{"formula": "K3NaO2Rb2Te", "sg": "No. 25", "xc": "DFT-LDA", "remark": "doubtful: it includes the strain energy of another functional's geometry", "heat of formation [eV per atom]": -1.1}
{"formula": "CuV", "sg": "No. 51", "xc": "MACE-MPA-0 (machine-learned potential)", "heat of formation [eV per atom]": 0.1}
{"formula": "Cd3S2Se4Sn3", "sg": "No. 164", "xc": "PET-OMat-S (machine-learned potential)", "heat of formation [eV per atom]": -0.5}
{"formula": "In2Zr", "sg": "No. 70", "xc": "r²SCAN", "heat of formation [eV per atom]": -0.2, "expt.": "In2Zr (I41/amd): formation enthalpy = -114.6 kJ/mol, or -0.3959 eV/atom (298 K, drop solution calorimetry in liquid aluminium)"}
{"formula": "AgAu3Zn2", "sg": "No. 123", "xc": "r2SCAN+rVV10", "heat of formation [eV per atom]": -0.2}
{"formula": "CuTlSe2", "sg": "P-4m2", "xc": "PET-OMAD-S (machine-learned potential)", "heat of formation [eV per atom]": -0.2, "expt.": "CuTlSe2 (I-42d): formation enthalpy = -97.91 kJ/mol (298 K, EMF)"}
{"formula": "ordered Ta0.75Nb0.25As", "sg": "No. 5", "xc": "BEEF-vdW", "heat of formation [eV per atom]": -0.5}
{"formula": "Ca2MgSTe2", "sg": "No. 71", "xc": "r²SCAN", "heat of formation [eV per atom]": -1.7}
{"formula": "ordered Mo0.25W0.75SSe", "sg": "No. 1", "xc": "rVV10", "heat of formation [eV per atom]": -0.7}
{"formula": "CdNSSe2", "sg": "No. 2", "xc": "r²SCAN", "remark": "doubtful: it includes the strain energy of another functional's geometry", "heat of formation [eV per atom]": 0.2}
{"formula": "CsRbK2OI2", "sg": "I4mm", "xc": "N12", "heat of formation [eV per atom]": -1.3}
{"formula": "H2OSn2", "sg": "No. 12", "xc": "r²SCAN", "remark": "doubtful: it includes the strain energy of another functional's geometry", "heat of formation [eV per atom]": -0.3}